| Formula | Symmetry | Case | Functional | Remark | Result | observed |
|---|---|---|---|---|---|---|
| (311)-oriented molybdenum surface | - | 3.8 Å thick layer | PBEsol | - | mean distance to the nearest neighbour 2.394 Å; distance between the film's outermost nuclei 2.372 Å; shortest distance between two atoms 2.298 Å | - |
| (10-10)-oriented zirconium(III) nitride surface | #194 | 8.3 Å thick layer | PBE | - | density of states within about 0.2 eV of the Fermi level 0.388 states/eV per atom | - |
| boron nitride | #42 | 2D sheet, 5-layer stack | rev-vdW-DF2 | - | electron affinity 1.76 eV | BN (cubic, F-43m): electron affinity = -0.3 eV |
| InGaAl2O6 | R3 | - | GW (G0W0@PBE) | - | calculated band gap 4.79 eV | - |
| PtSTe | P3m1 | sheet, 1 layer | LDA | - | calculated smallest direct gap 1.246 eV | - |
| Zn5S4Se | I-4 | Ga substituting for Zn (next to 4 S), 1 in 15 | vdW-DF-cx | doubtful: it includes the strain energy of another functional's geometry | substitution energy 1.50 eV | - |
| Ag6 In1 Sn1 | #25 | Vac_Sn (q = 0), supercell size: 32 atoms | r²SCAN+D3(BJ)-ATM | - | density of states within about 0.4 eV of the Fermi level 0.249 states/eV per atom | - |
| (010)-oriented Mo1 W4 surface | #69 | 9.0 Å thick layer | r2SCAN | doubtful: it includes the strain energy of another functional's geometry | surface energy 3.46 J/m² | - |
| silicon(IV) oxide | #5 | Al_Si (site 1 of 3), site fraction 1/8 | WC | - | net spin moment of the cell 1 μB; largest spin moment on one atom 0.230 μB | - |
| alpha-NaFeO2-type potassium bismuth disulfide | - | Vac_S (q = 0), supercell size: 28 atoms | r²SCANh | - | calculated widest gap near the Fermi level 1.868 eV; calculated gap between filled and empty levels 1.868 eV | undoped KBiS2 (R-3m): band gap = 1.55 eV (powder, diffuse reflectance) |
| (111)-oriented L12 hafnium trialuminide surface | - | 21.1 Å thick layer | PET-OMAD-S (machine-learned potential) | - | surface energy 1.21 J/m² | - |
| iridium ditelluride | - | (100) surface slab, thickness of about 10 Å, with substitution of the outermost Te by Se | PBE | - | work function 5.11 eV | - |
| Si6Ge5Sn | P3m1 | neutral Si vacancy (site 4 of 6), 36-atom cell | r2SCAN | doubtful: the moment doesn't fit the electron count, so bands are partly filled on this k-mesh | net spin moment of the cell 0.667 μB; largest spin moment on one atom 0.045 μB | - |
| Al4InGaSe6 | - | sheet | PBE | doubtful: the cell and its end members may not have kept one structure | energy of mixing from In5GaSe6 and Al5GaSe6 as such sheets -6.209 meV/atom | - |
| C1 Mo3 P2 | #155 | - | PET-MAD-S 1.6 (machine-learned potential) | - | bulk modulus 241 GPa | - |
| InGa2AlSb4 | P3m1 | (11-20) surface, 6.6 Å film | PBEsol | - | ionization energy 4.96 eV | - |
| BaAu2PbO4 | C2/m | - | PBE | - | volume 20.2 Å³ per atom | - |
| Hf4 S4 Se3 Te1 | - | 2D sheet | HSEsol | doubtful | ionization energy 5.74 eV | - |
| B2 In1 Mn1 V1 | #12 | - | PBEsol | - | formation energy -0.31 eV per atom | - |
| (110)-oriented chalcopyrite zinc tin diarsenide surface | - | 4.1 Å thick layer | WC | doubtful: it includes the strain energy of another functional's geometry | surface energy 0.55 J/m² | - |
| Br2 Cl4 Li5 Na1 | #12 | - | PBEsol | - | volume 18.5 Å³ per atom | - |
| SiGe | R-3m | neutral Ge-on-Si antisite, 64-atom cell, Si-rich | r2SCAN | - | formation energy -0.02 eV | - |
| (10-10)-oriented In1 N2 Sc1 surface | #166 | 3.8 Å thick layer | PBEsol | - | electron affinity 4.01 eV | - |
| gallium(III) antimonide | #119 | - | PET-OMat-S (machine-learned potential) | - | volume 24.2 Å³ per atom | - |